DFT results

1. Be2Ge (space group Fm-3m): HSE06 mean atomic volume 12.8 Å³/atom
2. PbTi2HfO6 (space group Fm-3m), at 8 GPa: rMS-RPBEl mean atomic volume 11.5 Å³/atom
3. ErIrSi3 (space group I4mm): r2SCAN mean atomic volume 17.0 Å³/atom
4. TaMoAsP (space group Imm2), -0.75% uniaxial strain along [100]: r2SCAN mean atomic volume 15.9 Å³/atom
5. LiOsSb2O6 (space group R3): SevenNet-0 (machine-learned potential) mean atomic volume 13.4 Å³/atom
6. In4GaN5 (space group I4/m): GFN1-xTB (tight binding) mean atomic volume 13.6 Å³/atom
7. NbAg (space group P4/nmm): r2SCAN mean atomic volume 17.9 Å³/atom
8. CaCr2In4 (space group I4/mmm): r2SCAN (remark: not the ground state) mean atomic volume 22.5 Å³/atom
9. Cd3N2 (cadmium nitride) (space group P-3m1): LDA mean atomic volume 14.3 Å³/atom
10. C6H8N8O8 (space group C2/m), at 4.5 GPa: r2SCAN+D3(BJ) mean atomic volume 8.1 Å³/atom [measured: C6H8N8O8 (C2/m) at ambient pressure: volume 9.69 Å³/atom (294 K, diffraction)]
11. Ba2CaMgCd2Sb2As2 (space group Cm): HSE06 mean atomic volume 29.8 Å³/atom
12. CaSb (space group P63/mmc), +3% (0001) biaxial strain: TPSSh mean atomic volume 34.2 Å³/atom
13. AsS (arsenic monosulfide) (space group C2/c): MACE-MPA-0+D3(BJ) (machine-learned potential) mean atomic volume 24.6 Å³/atom [measured: volume 25.21 Å³/atom (diffraction)]
14. Rb2LiCrI6 (space group P-3m1): PBEsol mean atomic volume 37.0 Å³/atom
15. In3Al3As4Bi2 (space group Cm): r2SCAN mean atomic volume 28.5 Å³/atom
16. SnGe4Si7 (space group Cm), -2% biaxial strain in the (010) plane: GFN1-xTB (tight binding) mean atomic volume 23.0 Å³/atom
17. S (sulfur) (space group P3221), +1.5% (11-20) biaxial strain: LDA (remark: doubtful: it relaxed to a cell whose proportions differ from the given one's by over 8%) mean atomic volume 21.7 Å³/atom [measured: unstrained S (Fddd): volume 25.32 Å³/atom (diffraction)]
18. LaAu2CdGa2 (space group P-3m1), under uniaxial strain of +3% in the [0001] direction: MACE-MPA-0 (machine-learned potential) mean atomic volume 21.9 Å³/atom
19. C4H8N10O8 (space group P-1), at 4.5 GPa: rVV10 mean atomic volume 8.4 Å³/atom [measured: C4H8N10O8 (P-1) at ambient pressure: volume 9.79 Å³/atom (296 K, diffraction)]
20. Y6Rh2Al5InGe4 (space group Amm2): HSE06 mean atomic volume 19.9 Å³/atom
21. Pt8Al (space group I4/mmm), under uniaxial strain of -3% in the [001] direction: vdW-DF-C09 mean atomic volume 14.9 Å³/atom
22. Zr3NbIn2C2 (space group P3m1): HSE12 mean atomic volume 17.4 Å³/atom
23. C16 Al2Cu: OFR2 mean atomic volume 14.3 Å³/atom [measured: volume 14.96 Å³/atom (diffraction)]
24. ScBi3Ru2O9 (space group C2/m), at 10 GPa: r2SCAN mean atomic volume 12.4 Å³/atom
25. Sb3InTe6 (space group R3m): r2SCAN+D3(BJ) mean atomic volume 32.3 Å³/atom
26. Ca2LaPt2PdGa3 (space group Amm2): PBEsol mean atomic volume 19.9 Å³/atom
27. HfPdNi2Si4 (space group Pm), under uniaxial strain of +2.4% in the [001] direction: r2SCAN mean atomic volume 13.9 Å³/atom
28. Zr2TiRh3 (space group Immm), under uniaxial strain of +4.5% in the [001] direction: PET-OMat-S (machine-learned potential) mean atomic volume 17.6 Å³/atom
29. Pd7Cd (space group Fm-3m), +1.2% (110) biaxial strain: GFN1-xTB (tight binding) mean atomic volume 16.1 Å³/atom
30. MgB2Se4 (space group I4/m): HSE06 mean atomic volume 20.6 Å³/atom
31. B5N2PAs2 (space group R3m): PBEsol mean atomic volume 10.1 Å³/atom
32. Ga7AlTe3Se5 (space group P3m1), at 2 GPa: rev-vdW-DF2 mean atomic volume 25.5 Å³/atom